DFT results

BeGePt2 (space group #225) / DFT (PBEsol) (remark: without LO-TO splitting) / highest-frequency Γ mode without LO–TO splitting 254 1/cm
TaNbCo3Ga (space group P-6m2) / DFT (PBE) / lattice constant a 4.906 Å / cell length c 7.671 Å / ρ 10.81 g/cc / average nearest-neighbor distance ⟨dNN⟩ 2.500 Å / d_min(Ga–first shell) 2.413 Å / distance from Ga to its farthest first-shell neighbor 2.417 Å
Nd2CuO4 (space group I4/mmm), -0.75% uniaxial strain along [001] / MACE-MPA-0 (machine-learned potential) / E(ε) − E(0) 0.472 meV atom⁻¹ / axial stress under uniaxial loading (tensile positive) -1.442 GPa
VAl2F9 (space group Cmcm) / PBE+U / V/N 14 A^3/atom
FeSi2 (space group P4/mmm), -0.75% uniaxial strain along [100] / LAK / V/N 12 A^3/atom [lab value: unstrained FeSi2 (P4/mmm): volume 12.88 Å³/atom (diffraction)]
Al3Cu4 (space group #12), biaxial ε∥ = +2%, (001) plane / PET-OMat-S (machine-learned potential) / E(ε) − E(0) 3.928 meV atom⁻¹ / average in-plane stress (σxx + σyy)/2 (tensile > 0) 2.389 GPa
AlGaS3 (space group #12) / SevenNet-0 (machine-learned potential) (remark: without LO-TO splitting) / highest-frequency Γ mode without LO–TO splitting 367 1/cm
O5WZr (space group #25) / DFT (PBE) / lattice constant a 3.846 Å / lattice parameter b 8.202 Å / cell length c 6.222 Å / ρ 6.008 g/cc / average nearest-neighbor distance ⟨dNN⟩ 1.888 Å / d_min(Zr–first shell) 1.966 Å
Na3SbS4 (sodium thioantimonate) (space group #217) / r2SCAN meta-GGA / mh* (harmonic average over directions) 0.998 m_e
CaPbO3 (calcium metaplumbate) (space group #140) / HSE06@PBE / theoretical band-gap energy 1.0 eV
BaCaSi4 (space group #10), ε_[010] = +1%, uniaxial / PET-OMAD-S (machine-learned potential) / V/N 23 A^3/atom
AlB2-type molybdenum diboride / PET-OMat-S (machine-learned potential) / V/N 9 A^3/atom [lab value: volume 8.36 Å³/atom (diffraction)]
c-boron phosphide, biaxially strained by +2.4% in the (001) plane, cell otherwise fixed / DFT (PBE) / E(ε) − E(0) 16.33 meV atom⁻¹ / average in-plane stress (σxx + σyy)/2 (tensile > 0) 8.984 GPa
NaSbO3 (sodium antimonate) (space group #63) / BLYP (remark: doubtful) / mh* (harmonic average over directions) 1.468 m_e
Ag2Al2Cu (space group #71), biaxial ε∥ = -1%, (001) plane / DFT (PBE) / V/N 16 A^3/atom
Cu3PTe4 (space group I-42m), -1% biaxial strain in the (100) plane / DFT (PBEsol) / electronic density of states near the Fermi level (within about 0.2 eV) 0.207 states/eV per atom / E(ε) − E(0) 1.112 meV atom⁻¹ / average in-plane stress (σxx + σyy)/2 (tensile > 0) -0.692 GPa
CdO3Zn2 (space group #71) / DFT (PBEsol) / V/N 11 A^3/atom
O4TiV (space group #65) / LDA+U / electronic density of states near the Fermi level (within about 0.2 eV) 0.393 states/eV per atom / near-EF spin polarization 100 % / maximum spin magnetic moment on a single atom 1.099 μB
MoSSe, two-dimensional crystal, biaxially strained in plane by +3% / WC / theoretical minimum vertical band gap 1.362 eV
Ag2LiTi (space group #225) / DFT (PBE) (remark: doubtful: it includes the strain energy of another functional's geometry) / E_form 0.0 eV/atom
anatase hafnia, biaxial ε∥ = -1%, (001) plane / PET-OMAD-S (machine-learned potential) / E(ε) − E(0) 2.343 meV atom⁻¹ / average in-plane stress (σxx + σyy)/2 (tensile > 0) -2.713 GPa
CaMn2Pb2 (space group #139) / DFT (PBE) (remark: not the ground state) / E_form 0.2 eV/atom
Na3NbO8 (space group #121) / DFT (PBEsol) / mh* (harmonic average over directions) 5.190 m_e
CaCdGa2Pd (space group #129) / MACE-MPA-0 (machine-learned potential) / V/N 21 A^3/atom